formula, space group, system, theory, remark, ω_max(Γ) [cm^-1], lab value
cubic niobium monocarbide, -, -, DFT (PBEsol), without LO-TO splitting, 545, "zone-centre TO phonon = 17 THz (zone-centre optical mode, TO and LO not distinguished)"
GeSiO4, Cmmm, at 1.5 GPa, DFT (PBEsol), without LO-TO splitting, 879, -
Sb2Se2Te, "R-3m, rhombohedral", under biaxial strain of +1% in the (0001) plane, PBE+D3(BJ), without LO-TO splitting, 188, -
LiCu2SbI6, P4/m, -, PBE+D3(BJ), without LO-TO splitting, 293, -
rock-salt ZrN, Fm-3m, +2% uniaxial strain along [111], PET-OMat-S (machine-learned potential), without LO-TO splitting, 458, -
zinc blende gallium nitride, "F-43m, cubic", -, vdW-DF-cx, without LO-TO splitting, 533, highest zone-centre phonon = 552 cm⁻¹
ordered AlP0.5As0.5, "P3m1, trigonal", -, GFN1-xTB (tight binding), without LO-TO splitting, 388, -
Ge5C3, "P-43m, cubic", -, r2SCAN meta-GGA, without LO-TO splitting, 616, -
BSc2N3, "P3m1, trigonal", -, MACE-MPA-0 (machine-learned potential), without LO-TO splitting, 999, -
ordered Ba0.5Sr0.5Al4, "Cmmm, orthorhombic", uniaxial [100] strain of +0.8%, SevenNet-0 (machine-learned potential), without LO-TO splitting, 295, -
TaC, P-6m2, on the lattice of MoC, DFT-LDA, without LO-TO splitting, 662, -
vacancy-ordered double perovskite Rb2TeBr6, Fm-3m, -, PET-OMat-S (machine-learned potential), without LO-TO splitting, 186, -
Ba2NbZrO6, "P4/mmm, tetragonal", -, SevenNet-0 (machine-learned potential), without LO-TO splitting, 583, -
TiAl3-type NbGa3, -, at 10 gigapascals, DFT (PBEsol), without LO-TO splitting, 279, -
CuAl3, "P4/mmm, tetragonal", -, DFT (PBEsol), without LO-TO splitting, 292, -
ZrNBr, -, sheet, optB88-vdW, without LO-TO splitting, 642, -
Ag2BiNbO6, R-3, -, PET-OMat-S (machine-learned potential), without LO-TO splitting, 690, -
molybdenum ditelluride, -, two-dimensional crystal, DFT-LDA, without LO-TO splitting, 295, -
K3Mo2O7I, "P6_3/mmc, hexagonal", -, DFT (PBEsol), without LO-TO splitting, 945, -
Pb2TiSnO6, "I4mm, tetragonal", -, DFT (PBEsol), without LO-TO splitting, 780, -
W3MoSe6Te2, "Pmm2, orthorhombic", -, PBE+D3(BJ), without LO-TO splitting, 331, -
Cd4Mg2SeS5, "P3m1, trigonal", -, DFT (PBEsol), without LO-TO splitting, 369, -
AlScO3, "P3m1, trigonal", -, DFT (PBEsol), without LO-TO splitting, 790, -
ordered HgS0.5Te0.5, "P3m1, trigonal", lattice fixed to that of Cd2STe, DFT (PBEsol), without LO-TO splitting, 245, -